In3P2As (C222) (+1.5% uniaxial strain along [010]) was studied in PBE, where its a equals 6.003 Å, its unit-cell parameter b equals 18.36 Å, its lattice parameter c equals 6.008 Å, its calculated density equals 4.828 g/cm³, its mean NN distance equals 2.604 Å and its shortest center-to-vertex distance in the In coordination polyhedron equals 2.591 Å. Within r²SCAN, C54 TiSi2 (Fddd) (at 9 GPa) is found to have an atomic volume of 13.2 Å3/atom. Experiment gives TiSi2 (Fddd) at ambient pressure a volume of 14.14 Å³/atom (diffraction). A two-dimensional crystal of MnFeP2Se6 (on the lattice of MnFeP2S6) was studied in optB86b-vdW, where its valence band maximum below the vacuum level equals 4.62 eV. Within PBE, Ta2PAsO10 (Pm) (at 10 GPa) is found to have an atomic volume of 11.9 Å3/atom. Within PBEsol, PbLa2ZrO6 (R32) is found to have an atomic volume of 17.0 Å3/atom. HfPtS4 (P2/m) (+1% biaxial strain in the (100) plane) was studied in PBE0@PBE, where its theoretical minimum direct energy gap equals 2.461 eV. phenacite-type Ge3N4 (-3.6% biaxial strain in the (0001) plane, other dimensions held) was studied in PBEsol (remark: without LO-TO splitting), where its maximum zone-center phonon frequency (no LO-TO splitting) equals 971 cm⁻¹. Experimentally, unstrained Ge3N4 (Fd-3m) has a highest zone-centre phonon of 854 cm⁻¹ (polycrystal, Raman). LiNbO3 (R3) (R3 order with 43% unlike pairs) was studied in PBEsol, where its atomic volume equals 11.4 Å3/atom. Experiment gives LiNbO3 (R3c) a volume of 10.55 Å³/atom (diffraction). beta-quartz GeO2 was studied in r2SCAN+D3(BJ) (remark: doubtful: it includes the strain energy of another functional's geometry), where its ΔE (vs. Fd-3m phase) equals -88.99 meV per atom. Within LDA, FeSbTe4 (P2/m) (+5.4% shear strain between [010] and [001]) is found to have a mean density of states in a window of roughly ±0.2 eV centred on EF of 0.632 states/eV per atom. Within mBJ, SnSiS4 (I-4) (on the lattice of SnGeS4) is found to have a theoretical band gap Eg of 2.99 eV. Within r²SCAN, Zn4InGaO7 (P6_3/mmc) is found to have a theoretical minimum direct energy gap of 1.382 eV. CrFeCo2P2 (P-62m) was studied in PBE, where its magnetic moment equals 0.58 μB/atom. Within PBEsol, NbSiC2 (R3m) is found to have an atomic volume of 12.1 Å3/atom. Ge7Si9 (Pm) was studied in Tersoff (force field), where its atomic volume equals 21.1 Å3/atom. Within PBEsol, NbHf2MoC4 (Cmm2) is found to have a theoretical band gap Eg of 0.00 eV. Within PET-OMat-S (machine-learned potential), ScBN2 (P3m1) (remark: without LO-TO splitting) is found to have a maximum zone-center phonon frequency (no LO-TO splitting) of 1050 cm⁻¹. perovskite KMgF3 was studied in PBEsol, where its lowest zone-center optical phonon frequency (negative if imaginary) equals 143.8 cm⁻¹, its relative permittivity εr (electronic contribution, averaged over directions) equals 2.116, its direction-averaged n(0) equals 1.455 and its optical anisotropy Δn (ne − no) equals 0.000. Experimentally, it has an electronic permittivity of 1.85 (single crystal, infrared reflectivity at room temperature) and a refractive index of 1.392 (at 589 nm). KPtCoF5 (Imma) was studied in r²SCAN, where its magnetic moment equals 0.00 μB/atom. Within PBE, Li8PbO6 (R-3) is found to have an atomic volume of 9.5 Å3/atom. In the lab, Li8PbO6 (R-3) shows a volume of 9.24 Å³/atom (diffraction). natrite (Na2CO3) (-0.75% biaxial strain in the (001) plane) was studied in r²SCAN, where its strain energy per atom equals 0.512 meV per atom and its direction-averaged in-plane stress σip (positive for tension) equals -0.986 GPa. GaAlAs2 (Pmc2_1) was studied in PBEsol, where its atomic volume equals 22.8 Å3/atom. GaAl2N3 (Cm) (Cm order with 44% unlike pairs) was studied in HSE06@PBE, where its theoretical band gap Eg equals 4.48 eV. Measurements on GaAl2N3 (alloy, P63mc) find a band gap of 4.87 eV (film, optical transmittance and reflectance). HfTe2 (P-3m1) was studied in PBE+D3(BJ), where its atomic volume equals 28.5 Å3/atom.